Simulation summary

formula  symmetry  case  measured  functional  remark  result
Pb4Bi3Te9  R-3m  -  -  DFT-r2SCAN  -  volume per atom 35.7 Å3/atom
AgLi5O3  C2/m, no. 12  -  -  DFT-r2SCAN  -  ε_elec from r2SCAN 3.97
PPtRu  Pnma, no. 62  -  -  DFT-r2SCAN  -  formation energy from the elements -0.57 eV atom⁻¹
CsAu3S2  P-3m1  -  -  r2SCAN+rVV10  -  theoretical VBM–CBM gap 2.10 eV
Sb in Cu at 540 °C  -  -  -  VASP (PBE)  -  impurity–vacancy binding energy 0.511 eV; lattice relaxation volume of the solute 12.3 Å3; activation energy Q for solute diffusion 1.40 eV; log₁₀ solute diffusivity (cm²/s) -10.70
Ba2N2Ni3  Cmce, no. 64  -  -  r2SCAN+rVV10  -  density 5.98 g/cm3; cohesive energy per atom 4.62 eV atom⁻¹; electronic density of states at the Fermi level N(E_F) 0.37 per eV per atom
P2Rb2S6  Immm, no. 71  -  -  r2SCAN+rVV10  -  density 2.65 g/cm3; energy above the lowest-energy combination of other phases -62 meV/atom; cohesive energy per atom 3.54 eV atom⁻¹
Cr2Ge2MnRu3  P-4m2, no. 115  -  -  DFT-PBEsol  -  net magnetization 0.00 μ_B/atom
AuPrSi (0001) surface  P63/mmc, no. 194  -  -  DFT-r2SCAN  -  E_vac − E_F 1.87 eV
Al6CaHo  P-6m2, no. 187  -  -  DFT-r2SCAN  4f moments left out  net magnetization 0.00 μ_B/atom
CoHfSn  F-43m, no. 216  -  -  DFT-r2SCAN  -  theoretical VBM–CBM gap 0.00 eV
Cd6PdRb2  C2/m, no. 12  -  -  DFT-r2SCAN  -  volume per atom 35.5 Å3/atom
ZnAl  R-3m  -  -  DFT-r2SCAN  -  formation energy from the elements 0.03 eV atom⁻¹
MgN2Zn2  C2/c, no. 15  ion: Zn, by: vacancy, directions: 3  -  r2SCAN (on a learned potential's structures, which DFT didn't relax again where its forces were small, with any size correction from that potential's own relaxations)  -  activation barrier for zinc vacancy migration in three dimensions 0.62 eV
KNi3Sn5  P6/mmm, no. 191  -  -  DFT-PBE  -  formation energy from the elements -0.21 eV atom⁻¹
Br2LaLuO2  Pmma, no. 51  -  -  DFT-r2SCAN  -  formation energy from the elements -3.19 eV atom⁻¹
LaSBr  P21/c  -  -  r2SCAN+D4  -  formation energy from the elements -2.46 eV atom⁻¹
GdRu2GeC  Cmcm  -  -  DFT-r2SCAN  -  theoretical VBM–CBM gap 0.00 eV
β-AuSe  C2/m  -  volume 23.02 Å³/atom (diffraction)  r2SCAN+rVV10  -  volume per atom 23.4 Å3/atom
GeVZr  I4/mmm, no. 139  -  -  r2SCAN+rVV10  -  density 7.00 g/cm3; energy above the lowest-energy combination of other phases -82 meV/atom; cohesive energy per atom 5.77 eV atom⁻¹; electronic density of states at the Fermi level N(E_F) 0.34 per eV per atom
PtTe4  C2/m, no. 12  -  -  r2SCAN+D4  -  formation energy from the elements -0.11 eV atom⁻¹
K2O9Si4  C2, no. 5  -  K2O9Si4 (P63/m): volume 12.00 Å³/atom (diffraction)  DFT-r2SCAN  -  volume per atom 16.0 Å3/atom
BaPPt (111) surface  P213, no. 198  -  -  DFT-r2SCAN  -  surface energy γ 0.82 J/m²
chalcopyrite BeN2Si  -  -  -  DD-r2SCANH  -  lowest direct band-to-band transition energy minus band gap in DD-r2SCANH 0.00 eV
IrLaOsP2  P4/nmm, no. 129  -  -  DFT-r2SCAN  -  volume per atom 17.0 Å3/atom
barringerite (Fe2P)  -  -  ordered moment 0.92 μB (single crystal, for Fe, 77 K, polarized neutron diffraction at liquid-nitrogen temperature), saturation moment per atom 0.9567 μB (hexagonal Fe2P type, magnetisation)  DFT-r2SCAN  -  highest magnetic moment on any atom 2.46 μ_B; magnetic polarization J 1.11 T; Fermi-level spin polarization magnitude 63 %
PdAu5Cd  Cm  (112) surface  -  learned potential, on a structure that it relaxed and DFT didn't  -  CO adsorption energy E_ads by machine-learned force field (MLFF-optimised geometry, not re-optimised with DFT) -1.03 eV
BiO2Tl  P21/m, no. 11  -  -  r2SCAN+rVV10  -  formation energy from the elements -1.07 eV atom⁻¹
OSiYb3  Pnma, no. 62  -  -  r2SCAN+rVV10  -  density 9.49 g/cm3; energy above the lowest-energy combination of other phases -15 meV/atom; cohesive energy per atom 4.57 eV atom⁻¹; electronic density of states at the Fermi level N(E_F) 0.39 per eV per atom
Ge3NdNi  I4mm, no. 107  -  -  DFT-r2SCAN  4f moments left out  net magnetization 0.00 μ_B/atom
MgPbY (112) surface  I4/mmm, no. 139  -  -  DFT-PBE  -  E_vac − E_F 3.96 eV
Mg3ZnO4  Pm-3m  -  -  DFT-r2SCAN  -  formation energy from the elements -2.62 eV atom⁻¹